compound; symmetry; case; functional; remark; result; measured
ordered Cd0.5Zn0.5S; I-42d, #122; -; HSE06; -; theoretical minimum direct energy gap 2.620 eV; -
SrPb3Ga4O10; P1, #1; -; GW (G₀W₀@r2SCAN); -; theoretical minimum direct energy gap 2.878 eV; -
HgSc2Se2Te2; C2; on the lattice of HgGa2Se2Te2; DD-r2SCANH; -; theoretical minimum direct energy gap 2.296 eV; -
ZnGa2GeN4; Pmm2, #25; cell parameters taken from ZnGa2SnN4; HSE12; -; theoretical minimum direct energy gap 1.823 eV; unstrained ZnGa2GeN4 (alloy, P63mc): band gap = 3.02 eV
PdSe2Br2Cl4; P-1; at 2 GPa; HSE06+D3; doubtful: it relaxed to a cell whose proportions differ from the given one's by over 8%; theoretical minimum direct energy gap 2.900 eV; -
HgZn3S2Se2; Pm, #6; -; DD-PBE0+SOC; -; theoretical minimum direct energy gap 1.750 eV; -
Cd3ZnSTe3; R3m; -1.5% biaxial strain in the (11-20) plane; HSE06; -; "theoretical minimum direct energy gap 1.162 eV; strain energy Es 3.470 meV atom⁻¹; average in-plane stress (tensile positive) -1.194 GPa"; -
Bi4O7; P-1, #2; -; DD-r2SCANH; -; theoretical minimum direct energy gap 2.739 eV; band gap = 1.82 eV (powder, UV-vis diffuse reflectance)
NaBiHf2O6; Imm2; -1% uniaxial strain along [001]; HISS+SOC; -; "theoretical minimum direct energy gap 4.676 eV; strain energy Es 0.788 meV atom⁻¹; axial stress under uniaxial loading (tensile positive) -1.825 GPa"; -
BaS2; I4/mcm; -; HSE12; -; theoretical minimum direct energy gap 3.016 eV; -
SbAsP6; R3, #146; -; r2SCAN+D4; -; theoretical minimum direct energy gap 1.145 eV; -
ordered GaTe0.75Se0.25; P3m1, #156; shear strain of +0.75% between the [0001] and [11-20] directions; HSE06+D3; -; "theoretical minimum direct energy gap 1.102 eV; strain energy Es 0.050 meV atom⁻¹; shear stress component 0.044 GPa"; -